First-principles data

[LDA] GeSb2SeTe3, tin substitutional on antimony (SnSb) (next to 6 Te) in a sheet, 25% Sn-doped (remark: doubtful): work function = 4.8 eV
[GGA-PBEsol] fluorite-type CoSi2 (Fm-3m): density of states within about 0.4 eV of the Fermi level = 0.356 states/eV per atom
[PBE+D3(BJ)] trigonal ZrSnO4 (P-3m1, #164), phosphorus substitutional on oxygen (PO) (next to 3 Sn), 1 out of 16: lattice constant a = 3.269 Å, lattice constant c = 9.649 Å, mean distance from the doped site to its 3 nearest neighbours = 2.579 Å, change in volume per atom = 7.081 %
[r²SCAN] fluorite-type strontium dichloride (Fm-3m, #225), neutral interstitial hydrogen (H_i), 24-atom supercell, Sr-rich conditions: defect formation energy = 2.2 eV
[PBE0] tetragonal Ba3Hf2SnO9 (P4/mmm, #123): calculated widest gap near the Fermi level = 5.060 eV, calculated gap between filled and empty levels = 5.060 eV
[SevenNet-0 (machine-learned potential)] trigonal Sc9B3InSn2 (P-3m1, #164): bulk modulus = 78 GPa
[GGA-PBE] tetragonal Ta2Co (I4/mcm, #140): volume = 16 Å³/atom; vs expt.: volume = 15.49 Å³/atom (diffraction)
[GGA-PBEsol] monoclinic Sn2In2Se5 (Cm, #8): density of states within about 0.4 eV of the Fermi level = 0.289 states/eV per atom